1. Al2PSb (R-3m): BEEF-vdW average DOS within approximately ±0.2 eV of the Fermi level 0.376 states/eV per atom
2. TiTaAl2 (Cmmm): DFT (r2SCAN) average DOS within approximately ±0.2 eV of the Fermi level 0.570 states/eV per atom, mean Fermi speed 4.681 10⁵ m/s, Hill-averaged shear modulus G_H 79.00 GPa, Young's modulus E in the Hill approximation 200.7 GPa, isotropic Poisson ratio (VRH) 0.270, isotropic aggregate V_P 5.896 km s⁻¹
3. ordered Hf0.75Ti0.25P (#156): r2SCAN-L average DOS within approximately ±0.2 eV of the Fermi level 0.312 states/eV per atom
4. SrRu2Ga3 (#191), lattice fixed to that of CaRu2Ga3: DFT (r2SCAN) (remark: doubtful: the average over energy may be far from the value at the Fermi level itself, and can even change the other way) average DOS within approximately ±0.2 eV of the Fermi level 0.720 states/eV per atom
5. TaHfWMo (#99), lattice fixed to that of TaNbWMo: SCAN+rVV10 average DOS within approximately ±0.2 eV of the Fermi level 1.049 states/eV per atom, mean Fermi speed 5.372 10⁵ m/s
6. ordered Ta0.5Nb0.5W (#10): DFT (r2SCAN) average DOS within approximately ±0.2 eV of the Fermi level 0.736 states/eV per atom, mean Fermi speed 5.544 10⁵ m/s, intraband plasma frequency ω_p (isotropic average) 7.484 eV, (ρλ)_avg over directions 6.961 10⁻¹⁶ Ω m²
7. HfRh2Cu (#225): r2SCAN-L average DOS within approximately ±0.2 eV of the Fermi level 0.792 states/eV per atom, mean Fermi speed 3.122 10⁵ m/s
8. BaPd2Au (#166): rev-vdW-DF2 average DOS within approximately ±0.2 eV of the Fermi level 0.389 states/eV per atom, mean Fermi speed 7.418 10⁵ m/s
9. vanadium disulfide (#160), -3.6% axial strain in the [1-100] direction: DFT-PBEsol average DOS within approximately ±0.2 eV of the Fermi level 0.780 states/eV per atom, mean Fermi speed 2.086 10⁵ m/s, spin polarisation in the vicinity of the Fermi level -15.35 %, max. atomic spin moment m_s 0.386 μ_B
10. MoGeC2 (#156): DFT-PBEsol average DOS within approximately ±0.2 eV of the Fermi level 0.419 states/eV per atom, Hill-averaged shear modulus G_H 82.38 GPa, Young's modulus E in the Hill approximation 218.1 GPa, elastic stiffness c11 315.5 GPa, elastic stiffness c12 122.1 GPa, elastic stiffness c13 147.9 GPa
11. CdSnAsSb (#160): hybrid DFT (HSE06) average DOS within approximately ±0.2 eV of the Fermi level 0.014 states/eV per atom
12. RuB2 (Pmmn), +2.25% shear strain between [001] and [100]: MS2 average DOS within approximately ±0.2 eV of the Fermi level 0.183 states/eV per atom
13. rock-salt HfC (Fm-3m), +1% biaxial strain in the (111) plane: LDA+SOC average DOS within approximately ±0.2 eV of the Fermi level 0.143 states/eV per atom
14. TiMo2N (#129): SCAN average DOS within approximately ±0.2 eV of the Fermi level 0.559 states/eV per atom
15. SrLaAuIn (#216): LDA (VWN) average DOS within approximately ±0.2 eV of the Fermi level 0.770 states/eV per atom, mean Fermi speed 4.200 10⁵ m/s
16. PdCu2 (I4/mmm): r2SCAN+rVV10 average DOS within approximately ±0.2 eV of the Fermi level 0.255 states/eV per atom, mean Fermi speed 9.139 10⁵ m/s
17. ScAu4In (#65), lattice fixed to that of YAu4In: optB86b-vdW average DOS within approximately ±0.2 eV of the Fermi level 0.371 states/eV per atom
18. WRuCu2 (#38): r2SCAN+SOC average DOS within approximately ±0.2 eV of the Fermi level 0.642 states/eV per atom
19. MgNi2Al (#123), +1.5% axial strain in the [110] direction: DFT (r2SCAN) average DOS within approximately ±0.2 eV of the Fermi level 0.537 states/eV per atom, mean Fermi speed 4.908 10⁵ m/s, E_strain 1.212 meV/atom, uniaxial normal stress (compression negative) 2.465 GPa
20. NiAlP (#216): DFT (LDA) average DOS within approximately ±0.2 eV of the Fermi level 0.180 states/eV per atom, mean Fermi speed 4.912 10⁵ m/s, Hill-averaged shear modulus G_H 53.19 GPa, Young's modulus E in the Hill approximation 143.4 GPa, elastic stiffness c11 196.0 GPa, elastic stiffness c12 137.3 GPa
21. Zn3TiRh4 (P4/mmm): DFT (LDA) average DOS within approximately ±0.2 eV of the Fermi level 0.370 states/eV per atom
22. La2NiZn (#38), ε_biax = +1.5% in the (001) plane: MS0 average DOS within approximately ±0.2 eV of the Fermi level 0.896 states/eV per atom, mean Fermi speed 2.502 10⁵ m/s
23. RhPdZnAl (P4mm), +3% uniaxial strain along [110], other dimensions held: MS2 average DOS within approximately ±0.2 eV of the Fermi level 0.283 states/eV per atom, mean Fermi speed 6.198 10⁵ m/s
24. NiCu2Si (#139): hybrid DFT (HSE06) average DOS within approximately ±0.2 eV of the Fermi level 0.263 states/eV per atom, mean Fermi speed 9.090 10⁵ m/s, elastic stiffness c11 196.1 GPa, elastic stiffness c12 206.3 GPa, elastic stiffness c13 122.5 GPa, elastic stiffness c33 229.0 GPa
25. Y2TiIn2 (Immm), on the lattice of Y2ScIn2: DFT (LDA) average DOS within approximately ±0.2 eV of the Fermi level 1.276 states/eV per atom, spin polarisation in the vicinity of the Fermi level 14.73 %, max. atomic spin moment m_s 1.015 μ_B
26. AlSn3Cu2 (Fmm2), -1.2% uniaxial strain along [010]: DFT (r2SCAN) average DOS within approximately ±0.2 eV of the Fermi level 0.332 states/eV per atom, E_strain 0.874 meV/atom, uniaxial normal stress (compression negative) -1.194 GPa
27. CuGaSn (Fmmm): DFT (r2SCAN) average DOS within approximately ±0.2 eV of the Fermi level 0.365 states/eV per atom, intraband plasma frequency ω_p (isotropic average) 8.271 eV, (ρλ)_avg over directions 8.613 10⁻¹⁶ Ω m²
28. Ag2CdVTe4 (#121), -1% axial strain in the [001] direction: DFT (r2SCAN) average DOS within approximately ±0.2 eV of the Fermi level 0.401 states/eV per atom, spin polarisation in the vicinity of the Fermi level 81.93 %, max. atomic spin moment m_s 1.622 μ_B, E_strain 0.161 meV/atom, uniaxial normal stress (compression negative) -0.158 GPa
29. Ba2Sr3Pd (Immm): AM05 average DOS within approximately ±0.2 eV of the Fermi level 0.988 states/eV per atom
30. Au3GeS4 (#121): SOGGA average DOS within approximately ±0.2 eV of the Fermi level 0.543 states/eV per atom
31. D03 Mn3Ga: r2SCAN+rVV10 (remark: not the ground state) average DOS within approximately ±0.2 eV of the Fermi level 0.843 states/eV per atom, mean Fermi speed 3.436 10⁵ m/s, spin polarisation in the vicinity of the Fermi level -45.27 %, max. atomic spin moment m_s 3.544 μ_B; vs observed: Mn3Ga (I4/mmm): ordered moment 3 μB (powder, for Mn, neutron diffraction)
32. MgZrRu4 (F-43m): OFR2 average DOS within approximately ±0.2 eV of the Fermi level 1.133 states/eV per atom